## RuNi (space group P2/m)
GGA-PBE results
volume: 12.4 Å³ per atom

## HfTi3Si2Ge2 (space group Pm), +1% uniaxial strain along [100]
GGA-PBE results
volume: 16.3 Å³ per atom

## Ga3AlPAs3 (space group Amm2), +0.8% uniaxial strain along [010]
GGA-PBE results
volume: 23.1 Å³ per atom

## TiFeO3 (space group Cmcm)
GGA-PBE results
volume: 9.9 Å³ per atom
measured: TiFeO3 (R-3): volume 10.53 Å³/atom (diffraction)

## CuBiSe2 (space group R-3m)
r²SCAN results
volume: 22.4 Å³ per atom

## In2Ga2AlP5 (space group Cm), +2% biaxial strain in the (010) plane
GGA-PBEsol results
volume: 22.7 Å³ per atom

## Ru5GeSi2 (space group P2/m), -1% biaxial strain in the (100) plane
MACE-MPA-0 (machine-learned potential) results
volume: 13.3 Å³ per atom

## VNbSi4 (space group C2/m)
GGA-PBEsol results
volume: 13.5 Å³ per atom

## IrNiSi (space group F-43m)
r²SCAN results
volume: 13.9 Å³ per atom

## CoNi3Al4 (space group R-3m), +3% biaxial strain in the (0001) plane
GGA-PBEsol results
volume: 12.2 Å³ per atom

## GaInN2 (space group R-3m), -2.4% biaxial strain in the (0001) plane
GGA-PBEsol results
volume: 10.6 Å³ per atom

## YIn3Al2N6 (space group Cm)
GGA-PBE results
volume: 14.4 Å³ per atom

## 2H-copper aluminum dioxide
CHGNet 0.3.0 (machine-learned potential) results
volume: 10.2 Å³ per atom
measured: volume 9.99 Å³/atom (diffraction)

## wurtzite CdTe (space group P63mc)
revPBE results
volume: 37.1 Å³ per atom
measured: CdTe (F-43m): volume 34.01 Å³/atom (diffraction)

## NiCoIn (space group P63/mmc), at 16 GPa
GGA-PBE results
volume: 12.8 Å³ per atom

## MoWSe6 (space group P4mm)
PET-MAD-S 1.6 (machine-learned potential) results
volume: 32.2 Å³ per atom

## Co3NiSi4 (space group R3), -2% biaxial strain in the (11-20) plane
GFN1-xTB (tight binding) results
volume: 11.5 Å³ per atom

## wurtzite indium monoarsenide
GGA-PBE results
volume: 29.6 Å³ per atom
measured: InAs (F-43m): volume 27.79 Å³/atom (diffraction)

## CuGe3Te4 (space group Cmmm)
GGA-PBE results
volume: 25.2 Å³ per atom

## Cd2PCl (space group R3m), +1.6% biaxial strain in the (0001) plane
PET-OMat-S (machine-learned potential) results
volume: 30.0 Å³ per atom

## SrGaGeH (space group P3m1)
r²SCAN results
volume: 19.3 Å³ per atom

## BeSnAs2 (space group R3m)
DFT-LDA results
volume: 21.7 Å³ per atom

## Ti2CSi (space group R-3m)
GGA-PBEsol results
volume: 12.8 Å³ per atom

## SrHfSb2Se2 (space group P4mm)
GGA-PBE results
volume: 26.2 Å³ per atom